First-principles data

* VSe (Cmcm, no. 63), Na substituting for vanadium, 1 out of 16: r2SCAN (remark: doubtful: the moment doesn't fit the electron count, so bands are partly filled on this k-mesh) total spin moment per cell 2.755 μ_B, largest atomic spin magnetic moment 2.513 μ_B
* orthorhombic AgInSe2, (010) surface plane, slab thickness = 17.1 Å: optB86b-vdW ionization potential (IP) 5.60 eV
* Ca2Cu2Ga, thin (100)-oriented layer, thickness ≈ 8 Å, Cd substituted for the outermost Ca: HSE06 calculated electronic band gap 0.00 eV
* Te2BiAsCl2 (Cm): r²SCAN+D3(BJ) E_f -0.55 eV per atom
* Cs2MgPb (Cmcm), neutral Cs vacancy, 32-atom cell, from the pure elements: MS1 (remark: doubtful: it includes the strain energy of another functional's geometry) formation energy E_f 1.00 eV
* KSrBr3 (Cmcm): HISS+SOC calculated lowest direct band-gap energy E_dir 5.902 eV, hole eff. mass (directional harmonic avg.) 1.200 m_0
* Na3AgAl2B2S8 (C2, no. 5): MACE-MPA-0 (machine-learned potential) E_f -0.83 eV per atom
* ScIrCoGa (F-43m, no. 216), (110) surface plane, slab thickness = 10.7 Å: HSE06 (remark: doubtful) work function 3.93 eV
* GeO (Imm2): SevenNet-l3i5 (machine-learned potential) (remark: doubtful: it includes the strain energy of another functional's geometry) E_f -1.09 eV per atom [experiment: GeO (phase not stated): formation enthalpy -62.6 kcal/mol (298.15 K, brown form)]
* Ni5SnAs2 (Immm, no. 71), (001) surface plane, slab thickness = 16.7 Å: MS-PBEl work function 4.91 eV
* HfPd2Ag (P4/mmm, no. 123), (110) surface plane, slab thickness = 7.2 Å: HSE06 (remark: doubtful) density of states within about 0.2 eV of the Fermi energy 0.360 states/eV per atom
* KCuCl2 (R-3m, no. 166), (10-10) surface plane, slab thickness = 9.8 Å: HSE06 E_vac − E_CBM 2.89 eV
* Sr2Ag3ZnAl4 (C222), Au substituting for Ag (4-fold site), 1 in 9: PBEsol density of states within about 0.4 eV of the Fermi energy 0.463 states/eV per atom
* Ga4Al4Te3Se5 (P3m1, no. 156), neutral Te vacancy (site 1 of 3), 48 atoms per supercell: HSE12 calculated largest spacing between adjacent energy levels near the Fermi level 1.304 eV, calculated occupied-unoccupied gap 1.304 eV
* BaScSn (P4/nmm, no. 129): PBEsol calculated electronic band gap 0.00 eV
* Ga2BN3 (Imm2, no. 44), (100) surface plane, slab thickness = 7.4 Å: r2SCAN mean nearest-neighbor separation 1.659 Å, z_max − z_min of the slab's atomic positions 5.955 Å, minimum distance between any two atoms 1.453 Å
* BaH4O2Br2 (C2/c, no. 15), neutral O vacancy, 36 atoms per supercell: PBE0 calculated largest spacing between adjacent energy levels near the Fermi level 6.433 eV, calculated occupied-unoccupied gap 6.433 eV
* Hf6FeGe2 (P31m, no. 157), neutral Hf interstitial, pure-element reservoirs, 27-atom supercell: r2SCAN formation energy E_f 3.49 eV
* YAlGe (I4/mmm, no. 139), Cd substituting for Al, 1 out of 10: r²SCAN+rVV10 ΔE_sub 0.28 eV
* TiCoGeSi (Pmn2_1, no. 31): SevenNet-0 (machine-learned potential) E_f -0.44 eV per atom
* Sn2CdTeS2 (Cmcm, no. 63): optB86b-vdW (remark: doubtful: it includes the strain energy of another functional's geometry) excess enthalpy over a mechanical mixture of I4/mmm Sn2CdS3 and I4/mmm Sn2CdTe3 63.82 meV/atom
* MgCd3Te4 (P-43m, no. 215), S substituting for Te, 1 out of 16: PET-OMat-S (machine-learned potential) ΔE_sub -0.35 eV
* Fe9Pt2Ni (P4/mmm, no. 123), neutral Fe-on-Ni antisite defect, pure-element reservoirs, 48-atom supercell: SOGGA (remark: doubtful: it includes the strain energy of another functional's geometry) formation energy E_f 0.29 eV
* Sn4SSe7 (Cm): r²SCAN+D3(BJ) calculated electronic band gap 1.00 eV
* AgSn2 (I4/mmm, no. 139): PBEsol density of states within about 0.4 eV of the Fermi energy 0.391 states/eV per atom
* SrTiN2 (P4/nmm, no. 129), (100) surface plane, slab thickness = 5.8 Å: vdW-DF3-opt2 calculated lowest direct band-gap energy E_dir 1.334 eV [experiment: bulk SrTiN2 (P4/nmm): band gap 1.63 eV (polycrystal, optical absorption edge)]
* WPt2Cu (P4/mmm, no. 123): PET-MAD-S 1.6 (machine-learned potential) (remark: without LO-TO splitting) ω_max(Γ) 211 cm^-1
* Sb2Se2Te (R3m, no. 160), I substituting for Te, 1 out of 7: r²SCAN+D3(BJ) ΔE_sub 0.14 eV
* LuCu2O4 (I4_1/a, no. 88): PBEsol density of states within about 0.4 eV of the Fermi energy 0.396 states/eV per atom, spin polarisation in the vicinity of the Fermi level 28.77 %, largest atomic spin magnetic moment 0.245 μ_B
* CoCu3Al (I4mm, no. 107), (110) surface plane, slab thickness = 7.5 Å: PBEsol surface formation energy 1.73 J m⁻²
* LaY2ScO6 (Cm, no. 8): r²SCAN+D3(BJ) electron effective mass m* 2.05 m_0
* GeAs5 (C2/m, no. 12): PET-OMat-S (machine-learned potential) (remark: doubtful: the cell and its end members may not have kept one structure) alloy formation energy referenced to the R-3m phases of germanium and arsenic -18.31 meV/atom